Simulation summary

[PET-OMAD-S (machine-learned potential)] zinc-blende PbTe in #216 (remark: without LO-TO splitting): top optical phonon = 105 cm⁻¹ [expt.: PbTe (Fm-3m): highest zone-centre phonon 31.69 cm⁻¹ (300 K, zone-centre TO phonon)]